First-principles data

ordered NiGe$_{0.125}$Si$_{0.875}$ in Cm, #8, -1% biaxial strain in the (001) plane; GGA-PBEsol; N(E) within ~0.4 eV of E$_{F}$: 0.272 states/eV per atom; total energy per atom referenced to zero strain: 2.266 meV/atom; avg. in-plane stress (+ = tension): -3.062 GPa
stannite Cu$_{2}$ZnSnS$_{4}$; GGA-PBE; length of lattice vector a: 5.467 Å; lattice constant c: 10.96 Å; crystallographic density D$_{x}$: 4.455 g/cc; mean distance to the closest neighbouring atom: 2.343 Å; minimum first-shell distance around Cu: 2.316 Å; maximum first-shell Cu–neighbour separation r$_{max}$: 2.316 Å [expt.: a = 5.427, c = 10.848 Å (kesterite, powder, X-ray diffraction), density = 4.567 g/cm³ (kesterite, powder, X-ray density, X-ray diffraction)]
ordered Bi$_{2}$S$_{1.5}$Te$_{1.5}$ in R3m, #160; PBE+D3(BJ) (remark: doubtful: the gap is so narrow that the bands may be inverted); directionally averaged hole effective mass (harmonic mean): 0.445 m_e
GeTi$_{3}$O$_{8}$ in P312, #149; PET-OMat-S+D3(BJ) (machine-learned potential); mean atomic volume: 22 Å³/atom
CdSnO$_{2}$ in P4/nmm, #129; rev-vdW-DF2; calculated minimum vertical band gap: 1.314 eV
GeSSe in P2$_{1}$/m, #11; PBE+D3(BJ); crystallographic density D$_{x}$: 4.889 g/cc; mean distance to the closest neighbouring atom: 2.462 Å; length of lattice vector a: 5.858 Å; b-axis lattice constant: 3.507 Å; lattice constant c: 6.074 Å; β angle of the conventional unit cell: 90.66 deg [expt.: GeSSe (β): density = 3.6 g/cm³ (after shock compression)]
CdZnF4 in Cmmm, at 12 GPa; GGA-PBE (remark: without LO-TO splitting); ω$_{max}$(Γ): 554 1/cm
ZrTi5N6 in C2/m, +2.4% uniaxial strain along [010], other dimensions held; r²SCAN; calculated band gap E$_{g}$: 0.0 eV
AgCd in Pm-3m; r²SCAN; mean atomic volume: 19 Å³/atom [expt.: volume = 18.46 Å³/atom (diffraction)]
LaSc in P4/mmm, +2% biaxial strain in the (001) plane, other dimensions held; GGA-PBEsol; mean distance to the closest neighbouring atom: 3.405 Å; minimum first-shell distance around La: 3.405 Å; maximum first-shell La–neighbour separation r$_{max}$: 3.690 Å
CdZn$_{2}$S$_{3}$ in R3, #146, +1% biaxial strain in the (0001) plane; HSE06@PBE; calculated band gap E$_{g}$: 2.6 eV
LaPdFeGe$_{2}$ in F222, #22, -0.8% biaxial strain in the (001) plane; GGA-PBE; net magnetization: 0.0 μB per atom
PbSnSTe in P4/mmm, #123; PET-OMat-S (machine-learned potential) (remark: without LO-TO splitting); ω$_{max}$(Γ): 90 1/cm
HfSiS in P4/nmm, +2% biaxial strain in the (001) plane; MACE-MPA-0 (machine-learned potential); total energy per atom referenced to zero strain: 12.79 meV/atom; avg. in-plane stress (+ = tension): 5.976 GPa
PbZrO3 in P4mm; HSE; calculated band gap E$_{g}$: 3.3 eV
WZ InP; GGA-PBE; elastic constant C$_{33}$: 121.7 GPa; elastic constant C$_{44}$: 26.22 GPa
V9Ni2P4 in P4/mbm; GGA-PBE; length of lattice vector a: 10.86 Å; lattice constant c: 3.219 Å
Na2WO4 in Fd-3m, at 20 GPa; HSE06@PBE; calculated band gap E$_{g}$: 7.1 eV
NaCrO$_{2}$ in C2/m, #12, -3% biaxial strain in the (001) plane; GGA-PBEsol; net magnetization: 0.0 μB per atom
Al2S3 in Cc; GGA-PBEsol; calculated band gap E$_{g}$: 2.8 eV [expt.: Al2S3 (α, P61): band gap = 4.1 eV (300 K)]
CdZn4S5 in P3m1; GGA-PBE; calculated minimum vertical band gap: 1.468 eV [expt.: CdZn4S5 (alloy, F-43m): band gap = 3.25 eV (film, 190 nm, optical absorption)]
GeSb$_{2}$Se$_{2}$Te$_{2}$, two-dimensional crystal, +1.5% uniaxial strain along a shortest lattice vector; LAK (remark: doubtful); E$_{vac}$ − E$_{VBM}$: 5.7 eV
1T-HfSe2 in P-3m1, +1.5% biaxial strain in the (0001) plane; r2SCAN+rVV10; mean atomic volume: 26 Å³/atom
TaTiS3Te in P3m1; PBE+D3(BJ); N(E) within ~0.2 eV of E$_{F}$: 0.798 states/eV per atom